Task: estimate the PET-OMat-S+D3(BJ) (machine-learned potential) result for SnSe2 in P4_2/mnm (remark: without LO-TO splitting).
Answer: highest phonon wavenumber at q = 0 (without LO–TO splitting) 202 cm⁻¹

Experiment gives LiF (Fm-3m) a highest zone-centre phonon of 305.2 cm⁻¹.
Task: estimate the LDA result for LiF in F-43m (remark: without LO-TO splitting).
Answer: highest phonon wavenumber at q = 0 (without LO–TO splitting) 482 cm⁻¹

Q: What does PET-MAD-S 1.6 (machine-learned potential) give for Pt2GeSi in Pmc2_1 (remark: without LO-TO splitting)?
A: The highest phonon wavenumber at q = 0 (without LO–TO splitting) is 360 cm⁻¹.

Task: estimate the PBE result for Ge3Si in P-3m1 (remark: without LO-TO splitting).
Answer: highest phonon wavenumber at q = 0 (without LO–TO splitting) 383 cm⁻¹

Q: What does MACE-MPA-0 (machine-learned potential) give for GaScO3 in C2/m (remark: without LO-TO splitting)?
A: The highest phonon wavenumber at q = 0 (without LO–TO splitting) is 670 cm⁻¹.

Task: estimate the PET-OMat-S (machine-learned potential) result for GeGa2S4 in I-4m2 (remark: without LO-TO splitting).
Answer: highest phonon wavenumber at q = 0 (without LO–TO splitting) 346 cm⁻¹

As measured, unstrained TiSrO3 (cubic perovskite, Pm-3m) has a highest zone-centre phonon of 546 cm⁻¹ (earlier experimental reports).
Task: estimate the LDA result for tetragonal TiSrO3 in I4/mcm (ε_biax = -1% in the (001) plane) (remark: without LO-TO splitting).
Answer: highest phonon wavenumber at q = 0 (without LO–TO splitting) 868 cm⁻¹

Q: What does rigid-ion Morse (force field) give for TiSiO4 in Pmn2_1 (remark: without LO-TO splitting)?
A: The highest phonon wavenumber at q = 0 (without LO–TO splitting) is 956 cm⁻¹.

Q: What does MACE-MPA-0 (machine-learned potential) give for Al3GaCdMgO8 in R3m (remark: without LO-TO splitting)?
A: The highest phonon wavenumber at q = 0 (without LO–TO splitting) is 763 cm⁻¹.

In experiments on Si0.75Ge0.25 (diamond-type random alloy, Fd-3m), the highest zone-centre phonon is 502 cm⁻¹ (film, 300 K, Raman scattering).
Q: What does GFN1-xTB (tight binding) give for GeSi3 in R3m (ε_biax = +1.5% in the (0001) plane) (remark: without LO-TO splitting)?
A: The highest phonon wavenumber at q = 0 (without LO–TO splitting) is 418 cm⁻¹.

Q: What does MACE-MPA-0 (machine-learned potential) give for BeBaTe2 in R-3m (remark: without LO-TO splitting)?
A: The highest phonon wavenumber at q = 0 (without LO–TO splitting) is 204 cm⁻¹.

As measured, ZnTe (zinc blende, F-43m) has a highest zone-centre phonon of 177 cm⁻¹ (single crystal, 300 K, off-resonance Raman).
Q: What does PW91 give for rock-salt ZnTe in Fm-3m (remark: without LO-TO splitting)?
A: The highest phonon wavenumber at q = 0 (without LO–TO splitting) is 60 cm⁻¹.